Calculated properties

| Crystal | Symmetry | Case | Theory | Remark | Optical index n | Δn | experiment |
|---|---|---|---|---|---|---|---|
| tetragonal spinel LiZnNbO4 | - | - | B3LYP | of the electrons alone, at long wavelengths | 1.98 | 0.0434 | - |
| monoclinic Nd2Ti2O7 | #4 | - | B3LYP | of the electrons alone, at long wavelengths | 2.15 | 0.0939 | - |
| X2-Y2SiO5 | C2/c | - | RPBE | of the electrons alone, at long wavelengths | 1.85 | 0.0260 | refractive index 1.785 (single crystal, at 633 nm, printed as n_xy) |
| carobbiite (KF) | - | - | r2SCANh | of the electrons alone, at long wavelengths | 1.38 | 0.000 | refractive index 1.352 (single crystal, at 589 nm, 298 K) |
| Al2Mo3O12 | #14 | - | GGA-PBEsol | of the electrons alone, at long wavelengths | 1.78 | 0.0235 | - |
| rock-salt BaO | Fm-3m | - | LDA | of the electrons alone, at long wavelengths | 2.07 | 0.000 | refractive index 1.883 (extrapolated to infinite wavelength) |
| delafossite CuAlO2 | R-3m | - | PBE0 | of the electrons alone, at long wavelengths | 2.13 | 0.260 | - |
| rutile SnO2 | P42/mnm | - | GGA-PBE | of the electrons alone, at long wavelengths | 2.20 | 0.0629 | refractive index 2.006 (rutile), size of the birefringence 0.097 (cassiterite (rutile), at 589 nm) |
| BaTi5O11 | P21/c | - | BLYP | of the electrons alone, at long wavelengths | 2.39 | 0.0603 | - |
| layered perovskite Sr2Nb2O7 | #36 | - | r2SCAN0 | of the electrons alone, at long wavelengths | 1.97 | 0.0879 | refractive index 2.17 (at 589 nm, greatest principal value) |
| diopside (CaMgSi2O6) | #15 | r2SCAN+rVV10 optimized structure | r²SCAN | of the electrons alone, at long wavelengths | 1.69 | 0.0372 | refractive index 1.67 (diopside, at 589 nm, single value), size of the birefringence 0.031 (diopside, at 589 nm) |
| orthorhombic PbHfO3 | #55 | - | RPBE | of the electrons alone, at long wavelengths | 2.42 | 0.0569 | - |
| BaTi4O9 | #59 | - | revPBE | of the electrons alone, at long wavelengths | 2.37 | 0.0596 | refractive index 2.44 (orthorhombic, at 589 nm, greatest principal value) |
| Na2WO4 | #227 | - | RPBE | of the electrons alone, at long wavelengths | 1.64 | 0.000 | refractive index 1.679 (powder, at 589 nm, grain immersion) |